We ran TASK on Mg3BN3 [P4/mmm] (started as Pmmm) and found that its calculated band gap Eg is 1.41 eV.
When chalcopyrite BeSiN2 [I-42d] (-0.75% biaxial strain in the (100) plane) is calculated with DFT-HSE06, the calculated band gap Eg is 4.82 eV.
We ran DD-RSH-CAM+SOC on InAl4P4As [R3m] and found that its calculated band gap Eg is 1.97 eV.
We ran DFT (LDA) on ordered SiSe₀.₅S₁.₅ [P-3m1] and found that its calculated band gap Eg is 0.84 eV.
We ran optB88-vdW on Hf₃SiO₈ [I-42m] and found that its calculated band gap Eg is 4.64 eV.
When As₂S₃ [C2/m] (in the unit cell of As₂Se₃) is calculated with DFT (LDA), the calculated band gap Eg is 0.35 eV. Measurements on unstrained As2S3 (phase not stated) find an optical gap of 2.5 eV (single crystal, 298 K, approximate one-photon absorption edge).
We ran DFT-HSE06 on Ti₄HfRu [P4/mmm] and found that its calculated band gap Eg is 0.00 eV.
We ran DFT-HSE06 on ordered Na₀.₅Li₁.₅BeTe₁.₅S₀.₅ [Cm] and found that its calculated band gap Eg is 3.22 eV.
When Pb7S2Se2Te3 [R-3m] is calculated with DFT-HSE06, the calculated band gap Eg is 0.92 eV.
We ran mBJ on ordered Mg₀.₇₅Zn₀.₂₅O [Pm-3m] and found that its calculated band gap Eg is 4.24 eV.
When MgNb₂Ir₃ [P4/mmm] is calculated with DFT-r2SCAN, the calculated band gap Eg is 0.00 eV.
When TaSiC₂ [Pmn2₁] is calculated with SG4, the calculated band gap Eg is 0.00 eV.
When ordered Mg₀.₈₇₅Hg₀.₁₂₅O [Pmmm] is calculated with DFT-HSE06, the calculated band gap Eg is 2.87 eV.
When La2LuAlO6 [R-3] is calculated with DFT-PBEsol, the calculated band gap Eg is 4.16 eV.
When Sc₂CuSi₂ [P4/mbm] (in the unit cell of Sc₂AgSi₂) is calculated with DFT-PBEsol, the calculated band gap Eg is 0.00 eV.
We ran OFR2 on MnPtAg [I4mm] and found that its calculated band gap Eg is 0.00 eV.
We ran DFT-PBEsol on ordered In₀.₂Al₀.₈N [R-3m] (at a pressure of 8 GPa) and found that its calculated band gap Eg is 3.06 eV. As measured, In0.2Al0.8N (alloy, P63mc) has a band gap of 4.44 eV (film, in the basal plane, 300 K, spectroscopic ellipsometry).
We ran DFT-PBEsol on Ga₂Te₅ [I4/m] (under uniaxial strain of +1.2% in the [001] direction) and found that its calculated band gap Eg is 0.74 eV. Experiment gives Ga2Te5 (I4/m) a smallest direct gap of 1.36 eV (film, optical absorption corrected for scattering).
When Pd₃IrGeSi₃ [R3] is calculated with DFT-PBEsol, the calculated band gap Eg is 0.00 eV.
When Pb2SnSSe2 [Imm2] is calculated with vdW-DF, the calculated band gap Eg is 0.52 eV.
We ran optB88-vdW on TaV₂C [P6₃/mmc] and found that its calculated band gap Eg is 0.00 eV.
When YTeH [P-6m2] (under uniaxial strain of -1.2% in the [0001] direction) is calculated with DFT-HSE06, the calculated band gap Eg is 2.12 eV.
We ran DFT-HSE06 on MgAgAl₄ [C2/m] and found that its calculated band gap Eg is 0.00 eV.
When TaMoPt₂Al₄ [Pmmm] is calculated with DFT-HSE06, the calculated band gap Eg is 0.00 eV.